DFT results

formula & space group & system & method & remark & average volume per atom [A^3/atom] & experiment \\
\hline
BaLiSi & P63/mmc & - & HSE12s+SOC & doubtful: it relaxed to a cell whose proportions differ from the given one's by over 8% & 28.5 & - \\
CGe8Si3 & P3m1 & - & HSEsol & - & 19.8 & - \\
ZrTe & P4/nmm & +2.4% biaxial strain in the (001) plane & HSE06+D3(BJ) & - & 23.2 & unstrained ZrTe (P-6m2): volume = 23.63 Å³/atom (diffraction) \\
ZrW2S2Se4 & P-3m1 & - & DFT-LDA & - & 19.4 & - \\
In4AlN5 & R3m & -1.5% uniaxial deformation along [1-100] & HSE06 hybrid DFT & - & 14.3 & - \\
IrPtRh2 & P2/m & - & DFT (PBEsol) & - & 14.0 & - \\
Y2CoPtB & P4/mmm & (110) plane strained biaxially by -1.5% & HSE06 hybrid DFT & - & 18.0 & - \\
AgBaAs & P-6m2 & - & optB88-vdW & - & 28.1 & AgBaAs (P63/mmc): volume = 27.32 Å³/atom (diffraction) \\
ThOHF & R-3m & - & HSE06+D3(BJ) & - & 12.6 & - \\
GaSeF & C2/m & - & r2SCAN+D3(BJ) & - & 19.3 & - \\
MgLa2SnO6 & R-3 & +2.4% uniaxial deformation along [0001] & r2SCAN+D3(BJ)-ATM & - & 13.0 & - \\
SrIrSn & P4/nmm & - & BEEF-vdW & - & 26.4 & - \\
Cd2SSe & I41/amd & - & DFT (PBEsol) & - & 21.0 & - \\
ScAg2GaS4 & I-4 & - & MACE-MPA-0 (machine-learned potential) & - & 23.5 & - \\
Zn2Hg4Se5Te & P3m1 & (10-10) plane strained biaxially by +2% & Stillinger-Weber (force field) & - & 27.5 & - \\
ZnS & P3m1 & (11-20) plane strained biaxially by +2% & Stillinger-Weber (force field) & - & 20.2 & unstrained ZnS (P63mc): volume = 19.81 Å³/atom (diffraction) \\